Crystal; Symmetry; System; Theory; Remark; Result; experiment
Sc₂ZrN₃; #164; Pb substituting for Zr (PbZr), substituted fraction x = 1/4; N12-SX; -; DOS within ~0.4 eV of EF 0.123 states/eV per atom; -
(10-10) Y₄PdAg₂Ga surface; #166; 5.8 Å thick layer; HSE06 hybrid DFT; -; workfunction 3.24 eV; -
(110) Cu₂SnS₂Se surface; #36; 17.3 Å thick layer; HSE06 hybrid DFT; -; computed band-gap energy 0.61 eV; -
Fe3Ni20B6; Fm-3m; neutral B vacancy, 29-atom cell; r2SCAN meta-GGA; -; "DOS within ~0.4 eV of EF 0.752 states/eV per atom; near-EF spin polarization -41.88 %; net spin magnetic moment per cell 15.98 Bohr magnetons; maximum local spin moment 3.400 Bohr magnetons"; -
Y₂CS; #166; neutral S vacancy (VS), 28-atom supercell, elemental reference states; PET-OMat-S (machine-learned potential); -; ΔEf 4.05 eV; -
YCo₃O₆; #12; Cd substituting for Co (CdCo) (site 1 of 2), substituted fraction x = 1/9; DFT (PBEsol); -; "net spin magnetic moment per cell 1 Bohr magnetons; maximum local spin moment 0.108 Bohr magnetons"; -
Sr₅In₃; #69; La substituting for Sr (LaSr) (8-fold site), substituted fraction x = 1/20; r²SCAN+SOC; -; DOS within ~0.4 eV of EF 0.972 states/eV per atom; -
(100) V₃W₂Mo₃ surface; #71; 6.1 Å thick layer; HSE06 hybrid DFT; doubtful: it includes the strain energy of another functional's geometry; surface energy per unit area 3.65 J/m^2; -
InClBr₂; #5; free-standing 2D crystal, N = 3 layers; HSE06+D3; -; computed minimum direct band gap 4.318 eV; -
SrCaAuZn; Amm2; (010) surface, 6.5 Å film; PET-OMAD-S (machine-learned potential); -; surface energy per unit area 0.61 J/m^2; -
La₃TiAlS₇; #173; Se substituting for S (SeS) (site 3 of 3), substituted fraction x = 1/14; r2SCAN meta-GGA; -; "DOS within ~0.4 eV of EF 0.162 states/eV per atom; near-EF spin polarization 88.76 %; net spin magnetic moment per cell 4 Bohr magnetons; maximum local spin moment 1.313 Bohr magnetons"; -
(11-20) NiPtBi₂ surface; #164; 10.7 Å thick layer; optB86b-vdW; -; DOS within ~0.2 eV of EF 0.582 states/eV per atom; -
Cs2PtI6; Fm-3m; neutral I vacancy, 36-atom cell; HSE06 hybrid DFT; -; "computed maximum gap around the Fermi energy 1.021 eV; computed HOMO-LUMO energy gap ΔEHL 1.021 eV; net spin magnetic moment per cell 1 Bohr magnetons; maximum local spin moment 0.400 Bohr magnetons"; undoped Cs2PtI6 (Fm-3m): optical gap = 1.3 eV (powder, UV-vis-NIR with integrating sphere)
In3Ga2N5; Imm2; neutral Ga-on-In antisite (site 1 of 2), 30-atom cell, from the pure elements; PET-OMAD-S+D3(BJ) (machine-learned potential); -; ΔEf -1.10 eV; -
Sc₃AgAl₃Ge₂; #157; -; DFT-LDA; -; DOS within ~0.4 eV of EF 0.507 states/eV per atom; -
InAlSe2; I4/mcm; -; MACE-MPA-0 (machine-learned potential); -; E_form -0.70 eV atom⁻¹; -
Ru3GeSi2; P4/mmm; -; optB86b-vdW; -; DOS within ~0.4 eV of EF 0.176 states/eV per atom; -
K₂BaMo₂O₈; #166; neutral O vacancy (VO) (2-fold site), supercell size: 26 atoms; HSE06 hybrid DFT; doubtful; computed maximum gap around the Fermi energy 2.920 eV; -
(11-20) Hf₂CBi surface; #194; 3.4 Å thick layer; AM05; doubtful: it includes the strain energy of another functional's geometry; surface energy per unit area 1.51 J/m^2; -
Ag2CuAl; P4mm; (110) surface, 4.3 Å film; HSE06 hybrid DFT; -; DOS within ~0.2 eV of EF 0.447 states/eV per atom; -
Ca₂SnTe₃; #164; -; HSE06 hybrid DFT; -; computed minimum direct band gap 1.771 eV; -
(100) ScCoC₂ surface; #129; 5.0 Å thick layer; r2SCAN meta-GGA; -; DOS within ~0.2 eV of EF 0.551 states/eV per atom; -
ordered Pt₃Si₀.₂₅Ge₀.₇₅; #111; -; HSE06 hybrid DFT; doubtful: the cell and its end members may not have kept one structure; ΔH_mix relative to Pt₃Ge (I4/mcm) and Pt₃Si (I4/mcm) 2.767 meV/atom; -
Ta10W; C2/m; (001) surface, 6.2 Å film; HSE06 hybrid DFT; -; DOS within ~0.2 eV of EF 0.824 states/eV per atom; -